{"formula": "AuIn3", "sg": "Pmm2", "xc": "HSE06 hybrid DFT", "remark": "doubtful: it includes the strain energy of another functional's geometry", "formation energy [eV/atom]": 0.0}
{"formula": "hexagonal AuCaGe", "sg": "P-6m2", "case": "with the lattice vectors of BaAuGe", "xc": "PET-OMat-S (machine-learned potential)", "lowest optical phonon frequency at Γ (imaginary shown as negative) [cm⁻¹]": 25.86}
{"formula": "monoclinic Zn3HgS2Se2", "sg": "Pm", "xc": "AM05", "electron effective mass m* [m₀]": 0.09}
{"formula": "cubic V6SiAs", "sg": "Pm-3", "xc": "PBEsol+DMFT", "largest paramagnetic-state d-shell local moment at long times [μB]": 0.205, "largest instantaneous d-shell moment m_inst [μB]": 1.864, "quasiparticle mass enhancement 1/Z": 1.273}
{"formula": "cubic Co7Rh", "sg": "Fm-3m", "xc": "PET-OMat-S (machine-learned potential)", "B0 [GPa]": 164}
{"formula": "orthorhombic Ga4NAs3", "sg": "Amm2", "xc": "DFT (PBEsol)", "DOS within ~0.2 eV of EF [states/eV per atom]": 0.144}
{"formula": "defect chalcopyrite Ga2MnS4", "case": "biaxially strained by +3% in the (001) plane", "xc": "HSE06 hybrid DFT", "mean atomic volume [Å3/atom]": 23, "experimental value": "unstrained Ga2MnS4 (C2/c): volume 20.77 Å³/atom (diffraction)"}
{"formula": "monoclinic AlCuTe2", "sg": "Pm", "case": "at p = 1.5 GPa", "xc": "rVV10", "remark": "without LO-TO splitting", "highest Γ-point phonon frequency [cm⁻¹]": 328}
{"formula": "Ag2CuAl", "sg": "Pmmm", "xc": "DFT (PBEsol)", "DOS within ~0.2 eV of EF [states/eV per atom]": 0.278, "mean Fermi velocity ⟨vF⟩ [10⁵ m/s]": 11.07, "Hill-averaged shear modulus GH [GPa]": 31.71, "Young's modulus (Voigt–Reuss–Hill average) [GPa]": 87.73, "orientationally averaged unscreened plasma frequency [eV]": 8.391, "product of resistivity and electron mean free path, averaged over directions [10⁻¹⁶ Ω m²]": 8.450}
{"formula": "tetragonal Bi2Mg", "sg": "I4122", "xc": "DFT (PBEsol)", "calculated electronic band gap [eV]": 0.0}
{"formula": "orthorhombic Al2PNbO8", "sg": "Cmmm", "xc": "r2SCAN+D3(BJ)", "formation energy [eV/atom]": -2.8}
{"formula": "rhombohedral AlCdSbTe", "sg": "R3m", "xc": "r2SCAN meta-GGA", "C33 [GPa]": 92.78, "C44 [GPa]": 19.58, "Poisson's ratio (Voigt–Reuss–Hill average)": 0.296, "vL (polycrystal) [km s⁻¹]": 3.925, "polycrystalline transverse sound velocity [km s⁻¹]": 2.113, "θD from elastic constants [K]": 221.1}
{"formula": "HfZrPd4", "sg": "F-43m", "xc": "r2SCAN meta-GGA", "DOS within ~0.2 eV of EF [states/eV per atom]": 0.874}
{"formula": "tetragonal Tl4GeBi2S", "sg": "I-42m", "xc": "HISS", "mean atomic volume [Å3/atom]": 34}
{"formula": "tetragonal CuAgBa2", "sg": "P4/mmm", "xc": "DFT (PBEsol)", "calculated electronic band gap [eV]": 0.0}
{"formula": "zincblende BN", "case": "+2.4% axial strain along [001] at fixed cross-section", "xc": "optB88-vdW", "strain energy Es [meV atom⁻¹]": 7.904, "axial stress under uniaxial loading (tensile positive) [GPa]": 18.36}
{"formula": "ScAl2N3", "sg": "Immm", "xc": "r2SCANh", "calculated smallest direct gap [eV]": 3.461}
{"formula": "CsTiO6I", "sg": "P312", "case": "-1% biaxial strain in the (0001) plane", "xc": "DFT (PBEsol)", "calculated electronic band gap [eV]": 2.0}
{"formula": "tetragonal Ag4Mg2CaSr5", "sg": "I4/mmm", "case": "with the lattice vectors of BaSr5Mg2Ag4", "xc": "LDA+U", "DOS within ~0.4 eV of EF [states/eV per atom]": 0.779}
{"formula": "AuO", "sg": "I41/a", "xc": "r2SCAN meta-GGA", "lowest optical phonon frequency at Γ (imaginary shown as negative) [cm⁻¹]": 48.71, "lattice thermal conductivity (κxx + κyy + κzz)/3 at 300 K [W m⁻¹ K⁻¹]": 10.70, "basal-plane (⊥ c) lattice thermal conductivity at T = 300 K [W m⁻¹ K⁻¹]": 10.25, "κph ∥ c at 300 K [W m⁻¹ K⁻¹]": 11.60, "isotropic average of the lattice thermal conductivity tensor at 300 K in the absence of isotopic disorder [W m⁻¹ K⁻¹]": 10.71}
{"formula": "monoclinic GaIn3N2As2", "sg": "Cm", "case": "biaxially strained by +0.5% in the (010) plane", "xc": "r2SCAN meta-GGA", "lattice parameter a [Å]": 12.44, "b-axis lattice constant [Å]": 3.838, "lattice constant c [Å]": 6.777, "crystallographic density Dx [g cm⁻³]": 6.153, "mean distance to the closest neighbouring atom [Å]": 2.205, "min. N–1NN distance [Å]": 1.996}
{"formula": "hexagonal Pt2B", "sg": "P63/mmc", "xc": "DFT (PBEsol)", "mean atomic volume [Å3/atom]": 13}
{"formula": "hexagonal InZr4SiN2", "sg": "P-6m2", "xc": "r2SCAN meta-GGA", "electron-phonon resistivity at 300 K [micro-ohm cm]": 35}
{"formula": "Zr2Se3Te", "sg": "P3m1", "xc": "r2SCAN+D3(BJ)", "crystallographic density Dx [g cm⁻³]": 5.640, "mean distance to the closest neighbouring atom [Å]": 2.723, "lattice parameter a [Å]": 3.830, "lattice constant c [Å]": 12.68, "average distance from the Zr site to its 6 nearest neighbors [Å]": 2.743}
{"formula": "monoclinic BiSAt", "sg": "P21/m", "case": "uniaxially strained by +4.5% along [100]", "xc": "rVV10", "calculated electronic band gap [eV]": 1.2}
{"formula": "orthorhombic AlScSi", "sg": "Cmcm", "xc": "DFT (PBEsol)", "electron-phonon resistivity at 300 K [micro-ohm cm]": 17}
{"formula": "PtAgZn2", "sg": "Fm-3m", "xc": "r2SCAN meta-GGA", "crystallographic density Dx [g cm⁻³]": 12.20, "mean distance to the closest neighbouring atom [Å]": 2.676, "lattice parameter a [Å]": 6.181, "average distance from the Pt site to its 8 nearest neighbors [Å]": 2.676}
{"formula": "tetragonal CuTa", "sg": "P4/mmm", "xc": "HSE06 hybrid DFT", "DOS within ~0.2 eV of EF [states/eV per atom]": 0.744, "mean Fermi velocity ⟨vF⟩ [10⁵ m/s]": 5.354}
{"formula": "trigonal ordered Ta1.5Nb0.5N", "sg": "P3m1", "xc": "PBEsol+DMFT", "largest paramagnetic-state d-shell local moment at long times [μB]": 0.000, "largest instantaneous d-shell moment m_inst [μB]": 1.679, "quasiparticle mass enhancement 1/Z": 1.026}
{"formula": "cubic PbZnBa2", "sg": "Fm-3m", "xc": "HSE06 hybrid DFT", "remark": "without LO-TO splitting", "highest Γ-point phonon frequency [cm⁻¹]": 83}
{"formula": "CoPdAs", "sg": "F-43m", "xc": "PET-OMat-S (machine-learned potential)", "B0 [GPa]": 136}
{"formula": "GdSnAl3", "sg": "I4mm", "case": "on the lattice of GdGaAl3", "xc": "HSE03", "net spin moment [Bohr magnetons per atom]": 1.4}